Simulation summary

RbLiCaSe2 in I-4m2 / PET-OMAD-S (machine-learned potential) (remark: without LO-TO splitting) / highest zone-center phonon 314 cm⁻¹
chalcopyrite ZnSnAs$_{2}$, +1% biaxial strain in the (001) plane / HSE06 (remark: without LO-TO splitting) / highest zone-center phonon 232 cm⁻¹
Cd2Zn3S2Se3 in R3m, +2% biaxial strain in the (11-20) plane / r2SCAN (remark: without LO-TO splitting) / highest zone-center phonon 312 cm⁻¹
Zn2SeTe in Pmm2 / r2SCAN (remark: without LO-TO splitting) / highest zone-center phonon 224 cm⁻¹
Mg3Cu2In in P4/mmm, on the lattice of Mg3Au2In / HSE06 (remark: without LO-TO splitting) / highest zone-center phonon 268 cm⁻¹
Hg$_{4}$ZnS$_{4}$Te in Imm2 / r2SCAN (remark: without LO-TO splitting) / highest zone-center phonon 269 cm⁻¹
Ag2CdGeSe2Te2 in C2 / PBEsol (remark: without LO-TO splitting) / highest zone-center phonon 248 cm⁻¹
CsRbKSb in F-43m / PET-OMat-S+D3(BJ) (machine-learned potential) (remark: without LO-TO splitting) / highest zone-center phonon 102 cm⁻¹
CsZn₄P₂As in P4/mmm, same cell size and shape as CsCd₄P₂As / r2SCAN (remark: without LO-TO splitting) / highest zone-center phonon 244 cm⁻¹
CaMgGe in P6$_{3}$/mmc / SevenNet-0 (machine-learned potential) (remark: without LO-TO splitting) / highest zone-center phonon 261 cm⁻¹
Pb$_{3}$Zn$_{3}$SeTe$_{5}$ in P3m1, at 1.5 GPa / PBEsol (remark: without LO-TO splitting) / highest zone-center phonon 203 cm⁻¹
beta-Si3N4 in P63/m / PET-OMAD-S (machine-learned potential) (remark: without LO-TO splitting) / highest zone-center phonon 1027 cm⁻¹; vs experiment: highest zone-centre phonon = 1047 cm⁻¹ (Raman)